DFT results

Crystal; Symmetry; System; Functional; Remark; Result; experiment
HInO2; Pmn21; -; HSE06@PBE; -; calculated bandgap 3.21 eV; optical gap = 3.7 eV (at an unstated temperature, by diffuse reflectance, on a powder)
cubic C₇Ge; P4̄3m, #215; Ca at the Ge position, 1 in every 8 substituted; DFT-PBEsol; doubtful: it includes the strain energy of another functional's geometry; energy of substitution 8.34 eV; -
orthorhombic Ge₄ScTa; F222, #22; (110) slab, d_slab = 4.5 Å; PET-OMat-S (machine-learned potential); -; surface energy γ 0.95 J m⁻²; -
rhombohedral Fe₃GaO₆; R3, #146; -; SCAN; doubtful: it includes the strain energy of another functional's geometry; formation energy from the elements -1.60 eV atom⁻¹; -